Computed values

Formula, Space group, Case, observed, Functional, Result
LiNbIrAl, F4̄3m, -, -, HISS, calculated largest energy gap near the Fermi level 0.959 eV; calculated electronic gap between occupied and empty levels 0.959 eV
chalcopyrite copper gallium disulfide, I4̄2d, "point defect Nb_Cu, substitution level 1/10", "undoped CuGaS2 (chalcopyrite, I-42d): band gap 2.43 eV (direct)", DFT-HSE06, calculated largest energy gap near the Fermi level 1.530 eV; calculated electronic gap between occupied and empty levels 0.368 eV
PdSe6Cl2, P21/c, "Sb substituting for Se (site 1 of 3), 1 in 24", -, DFT-HSE06, calculated largest energy gap near the Fermi level 1.268 eV; calculated electronic gap between occupied and empty levels 1.268 eV; total magnetization of the cell 1 μB; maximum site-projected spin moment 0.542 μB
RuP₃, P1̄, "point defect Te_P (site 4 of 6), substitution level 1/36", -, DFT-PBEsol, calculated largest energy gap near the Fermi level 0.916 eV; calculated electronic gap between occupied and empty levels 0.000 eV
ScIn₃GaN₅, R3m, -, -, B1WC, calculated largest energy gap near the Fermi level 1.457 eV; calculated electronic gap between occupied and empty levels 1.457 eV
CsNa₂H₂F, Immm, "neutral point defect Vac_F, 30-atom host supercell", -, GW (G0W0 from r2SCAN), calculated largest energy gap near the Fermi level 2.147 eV; calculated electronic gap between occupied and empty levels 2.075 eV
Al₄NP₃, Amm2, -, -, DFT-HSE06, calculated largest energy gap near the Fermi level 0.415 eV; calculated electronic gap between occupied and empty levels 0.415 eV
sillimanite (Al2SiO5), Pnma, "Cr substituting for Al (6-fold site), 1 in 8", "undoped Al2SiO5 (Pnma): band gap 9.1 eV (single crystal, XPS valence edge plus core-level electron energy loss onset)", DFT-HSE06, calculated largest energy gap near the Fermi level 5.217 eV; calculated electronic gap between occupied and empty levels 5.217 eV; total magnetization of the cell 3 μB; maximum site-projected spin moment 2.587 μB
KCuHfS₃, Cmcm, -, "optical gap 1.7 eV (roughly, at an unstated temperature, by diffuse reflectance, on a powder)", DFT-r2SCAN, calculated largest energy gap near the Fermi level 0.981 eV; calculated electronic gap between occupied and empty levels 0.981 eV
Cu2CdSiS4, Pmn21, "Mn substituting for Si, 1 in 4", "undoped Cu2CdSiS4 (orthorhombic, Pmn21): band gap 2.45 eV", DD-RSH-CAM, calculated largest energy gap near the Fermi level 1.866 eV; calculated electronic gap between occupied and empty levels 0.000 eV; total magnetization of the cell 3 μB; maximum site-projected spin moment 4.327 μB
Sr2CaSnTe4, P2/m, "neutral Sr vacancy (site 2 of 2), 32-atom cell", -, r2SCAN+rVV10, calculated largest energy gap near the Fermi level 1.937 eV; calculated electronic gap between occupied and empty levels 0.000 eV
Sb₂AsS₂, C2/m, "point defect Mn_Sb (3-fold site), substitution level 1/12", -, HSE06+D3, calculated largest energy gap near the Fermi level 0.355 eV; calculated electronic gap between occupied and empty levels 0.355 eV; total magnetization of the cell 4 μB; maximum site-projected spin moment 4.347 μB